We ran r²SCAN+rVV10 on α-VBiPb$_{2}$O$_{6}$ and found that its atomic volume is 16 Å³ per atom. As measured, VBiPb2O6 (Pc) has a volume of 16.36 Å³/atom (diffraction). When C7H13EuN2O12 (P-1) is calculated with r²SCAN+rVV10, the atomic volume is 9 Å³ per atom. When ordered ScGa$_{0.5}$Al$_{1.5}$ (Fmmm, #69) is calculated with DFT-r2SCAN, the atomic volume is 18 Å³ per atom. When C$_{3}$H$_{7}$ClN$_{8}$ (P-1, #2) is calculated with r²SCAN+rVV10, the atomic volume is 9 Å³ per atom. When Ni$_{2}$Y$_{5}$Se$_{2}$ (Cmce, #64) is calculated with DFT-r2SCAN, the atomic volume is 23 Å³ per atom. We ran DFT-r2SCAN on Tl$_{2}$Te$_{3}$O$_{7}$ (P-1, #2) and found that its atomic volume is 18 Å³ per atom. When lithium hexahydroxoplatinate(IV) (P-3, #147) is calculated with r²SCAN+rVV10, the atomic volume is 7 Å³ per atom. We ran r²SCAN+rVV10 on Al$_{3}$YCl$_{12}$ (P3$_{1}$12, #151) and found that its atomic volume is 30 Å³ per atom.